Computed values

In the lab, LiIr (P-6m2) shows a volume of 13.36 Å³/atom (diffraction). When LiIr (Pmmn, orthorhombic) is calculated with r2SCAN, the average volume per atom is 13 Å³/atom.